Calculated properties

DFT-LDA gives BaAg2SnSi (I4mm, #107) a volume of 22.6 Å³ per atom.
DFT (PBEsol) predicts that La2Cu2O5 (Pbam, #55) (+2.4% biaxial strain in the (001) plane) has a density of states within about 0.4 eV of the Fermi level of 0.257 states/eV per atom, an energy relative to the unstrained cell of 9.925 meV/atom and a mean in-plane stress, positive in tension of 4.935 GPa.
PET-MAD-S 1.6 (machine-learned potential) gives CoB (Pnma, #62) (+1.5% biaxial strain in the (100) plane, other dimensions held) an energy relative to the unstrained cell of 6.997 meV/atom and a mean in-plane stress, positive in tension of 9.673 GPa.
HSEsol predicts that TiPtSi (P6_3mc, #186) (remark: doubtful: it includes the strain energy of another functional's geometry) has an energy relative to the Pnma structure of 87.26 meV/atom.
DFT (PBEsol) predicts that sulvanite-type Cu3NbTe4 (P-43m, #215) has a theoretical band gap of 0.00 eV.
r2SCAN meta-GGA gives BaSc2HfO6 (P4/mmm) a density of 6.467 g/cm³, a mean distance to the nearest neighbour of 2.138 Å, a lattice constant a of 3.975 Å, a lattice constant c of 8.153 Å and a mean distance from the Sc site to its 6 nearest neighbours of 2.027 Å.
HSE06 hybrid DFT gives Ru2CoNiAl4 (P4/mmm, #123) (P4/mmm order with 100% unlike pairs) a density of states within about 0.4 eV of the Fermi level of 0.165 states/eV per atom.
DFT (PBEsol) gives Ru7Ga3 (C2/m, #12) a theoretical band gap of 0.00 eV.
r2SCAN meta-GGA gives HfTi2O6 (C2/m) a formation energy of -3.49 eV per atom.
LMBJ gives monoclinic HfO2 (P2_1/c, #14) (+4.5% shear strain between [010] and [001]) an electron effective mass of 1.59 electron masses.
mBEEF predicts that Sr2FeMoO6 (I4/m) has a density of states within about 0.2 eV of the Fermi level of 0.178 states/eV per atom, a spin polarisation near the Fermi level of -100 % and a largest spin moment on one atom of 3.926 μB.
DFT (PBEsol) gives ZrCr3Al2C2 (P3m1, #156) (remark: without LO-TO splitting) a highest zone-center phonon of 676 cm⁻¹.
rVV10 gives PtTaNbTe6 (Cm, #8) a volume of 28.3 Å³ per atom.
MACE-MPA-0 (machine-learned potential) predicts that PbZn4S3Se2 (R3m, #160) has a lowest optical phonon at the zone centre (negative if imaginary) of 15.59 cm⁻¹.
r2SCAN meta-GGA predicts that Cu2PtAl3 (P4/mmm, #123) has a volume of 13.5 Å³ per atom.
LAK gives ordered Ta2Al0.5Ga0.5 (Cmmm, #65) a density of states within about 0.2 eV of the Fermi level of 0.895 states/eV per atom.
MACE-MPA-0 (machine-learned potential) predicts that Fe3Ir4 (I4/mmm, #139) has a bulk modulus of 219 GPa.
HSE06+D3 gives C6H11NSe5 (P1, #1) (at 4 GPa) a theoretical band gap of 2.08 eV.
DFT (PBEsol) predicts that TiCo4Ir (F-43m, #216) (remark: without LO-TO splitting) has a highest zone-center phonon of 409 cm⁻¹.
DFT (PBEsol) predicts that TiCoGeSi (Pmn2_1, #31) has a formation energy of -0.48 eV per atom.
r2SCAN meta-GGA gives Fe3AlInSi3 (P-1, #2) (+2% biaxial strain in the (001) plane) a theoretical smallest direct gap of 0.299 eV.
PET-OMat-S+D3(BJ) (machine-learned potential) gives C16H11BrO (P2_1/c, #14) (at 2 GPa) a volume of 9.1 Å³ per atom. As measured, C16H11BrO (P21/c) at ambient pressure has a volume of 10.64 Å³/atom (153 K, diffraction).
PET-OMAD-S (machine-learned potential) gives Sb2S2Te (I4/mmm, #139) a formation energy of -0.04 eV per atom.
DFT (PBEsol) predicts that In2Ga3Al2P7 (R3m, #160) has a theoretical band gap of 1.05 eV.